Calculated properties

Hf4S7Se [R3m] | RPBE (remark: doubtful: it includes the strain energy of another functional's geometry) | enthalpy of formation -1.45 eV per atom
orthorhombic tridymite (silica) [C2221] | GGA-PBEsol (remark: without LO-TO splitting) | highest phonon wavenumber at q = 0 (without LO–TO splitting) 1239 cm-1 [experiment: SiO2 (P42/mnm): highest zone-centre phonon = 966.2 cm⁻¹ (Raman)]
Sc2InAlN4 [Pmmm], under an applied pressure of 20 GPa | GGA-PBEsol | lattice parameter a 3.021 Å | b-axis length 4.336 Å | lattice parameter c 6.115 Å | D_calc 5.966 g/cm^3 | average nearest-neighbor distance 2.097 Å | minimum distance from Sc to its nearest neighbors 2.120 Å
Sn3Se2Te [Immm] | WC | arithmetic mean of the Voigt and Reuss shear moduli 26.96 GPa | modulus of elasticity (Hill average) 68.89 GPa | ν (Hill average) 0.278 | polycrystalline longitudinal sound velocity 3.763 km s⁻¹ | v_t (polycrystal) 2.088 km s⁻¹ | Debye temperature Θ_D from the average sound velocity 226.1 K